{"formula": "Ag2CdGeS4", "sg": "Pna21, no. 33", "experiment": "band gap = 2.32 eV (orthorhombic, Pna2_1), optical gap = 2.32 eV (at an unstated temperature, by diffuse reflectance spectroscopy), density = 4.827 g/cm³ (orthorhombic, Pna2_1, X-ray density)", "xc": "HSE06", "theoretical lowest direct bandgap [eV]": 2.02, "theoretical SOC-corrected band gap [eV]": 2.01, "mass per unit volume [g/cm^3]": 4.71, "energy relative to competing phases [meV/atom]": -16}
{"formula": "ordered Na0.5Li0.5Hf0.5Zr1.5N3 (2-1-14)", "sg": "P3112, no. 151", "xc": "r2SCAN", "surface energy γ [J/m^2]": 1.15}
{"formula": "Y2TeO6", "sg": "P212121, no. 19", "xc": "r2SCAN", "mass per unit volume [g/cm^3]": 5.61, "energy relative to competing phases [meV/atom]": -120, "cohesive energy of the solid [eV per atom]": 5.85}
{"formula": "Y2Ge3", "sg": "Immm", "xc": "r2SCAN", "bulk modulus B [GPa]": 80}
{"formula": "Lu2Zr3S9", "sg": "R-3m", "case": "neutral S vacancy", "xc": "r2SCAN+rVV10", "change in net spin moment caused by a single vacancy [μB]": 0.00}
{"formula": "Ca4Ni3O10", "sg": "P21/c", "xc": "r2SCAN", "bulk modulus B [GPa]": 126}
{"formula": "Ti16Os16Ir16Ga15Ge", "sg": "I-43m, no. 217", "xc": "r2SCAN", "rigidity modulus [GPa]": 123, "elastic modulus [GPa]": 318}
{"formula": "Hg2GeTe2Se2", "sg": "C2, no. 5", "xc": "r2SCAN+rVV10", "cell volume per atom [Å3/atom]": 29.6}
{"formula": "Zn13VO14 (12-30)", "sg": "P3, no. 143", "xc": "r2SCAN", "remark": "on the Zn6VO7 side of (12−30), N next to V, H to Zn", "DFT-r2SCAN reaction barrier for NH3 dissociation from the adsorbed molecular precursor [eV]": 1.11, "E_TS for NH3 dissociation in r2SCAN [eV]": -0.25, "r2SCAN energy of NH3 fragments coadsorbed on neighboring sites [eV]": -1.37}
{"formula": "Mn2GaB2", "sg": "Cmmm, no. 65", "xc": "r2SCAN", "cell volume per atom [Å3/atom]": 9.9}
{"formula": "Li2Ca11Mg21Ge2O36", "sg": "P3m1, no. 156", "xc": "PBE0", "magnetic moment [Bohr magnetons per atom]": 0.00}
{"formula": "Y5Ta2O12 (10-1)", "sg": "C2/m, no. 12", "xc": "r2SCAN", "work function φ [eV]": 2.75}
{"formula": "Li2HfSe3", "sg": "C2/m, no. 12", "case": "neutral selenium vacancy defect, Se-rich", "xc": "r2SCAN", "E_f [eV]": 4.18}
{"formula": "MgIr2Ge", "sg": "Fm-3m, no. 225", "xc": "r2SCAN", "formation energy per atom [eV per atom]": -0.36}
{"formula": "SmYGe2", "sg": "Pmn21, no. 31", "xc": "r2SCAN", "rigidity modulus [GPa]": 60, "elastic modulus [GPa]": 146}
{"formula": "SrCa3Y2Hf8Cu3Te6", "sg": "I4/mmm, no. 139", "xc": "r2SCAN", "energy relative to competing phases [meV/atom]": 39}
{"formula": "Ni3In2Rh3O12", "sg": "R3, no. 146", "xc": "r2SCAN", "magnetic moment [Bohr magnetons per atom]": 0.15}
{"formula": "TlAgZn7Be7S16", "sg": "Cm, no. 8", "xc": "r2SCANh", "theoretical SOC-corrected band gap [eV]": 1.62, "energy relative to competing phases [meV/atom]": 78}
{"formula": "ordered Ge0.5Si2.5N4", "sg": "Pm, no. 6", "case": "anion: N", "xc": "r2SCAN", "hydrolysis energy (forming NH3) [eV per H₂O]": -1.23}
{"formula": "LiTaO2", "sg": "P63/mmc, no. 194", "xc": "HSE06", "theoretical lowest direct bandgap [eV]": 2.84, "theoretical SOC-corrected band gap [eV]": 2.61}
{"formula": "TmTi31C32", "sg": "C2/m, no. 12", "case": "compare: mixture", "xc": "LDA against the same mixture relaxed again", "LDA energy relative to the mixture of competing phases [meV/atom]": 24}
{"formula": "CsTi2Ta2Ru7Sb6", "sg": "I-4m2, no. 119", "xc": "optB86b-vdW", "cell volume per atom [Å3/atom]": 20.7}
{"formula": "fresnoite-type K2V3O8", "xc": "r2SCAN+U", "cell volume per atom [Å3/atom]": 16.0}
{"formula": "TlUO3", "sg": "Pm-3m, no. 221", "xc": "r2SCAN", "magnetic moment [Bohr magnetons per atom]": 0.00}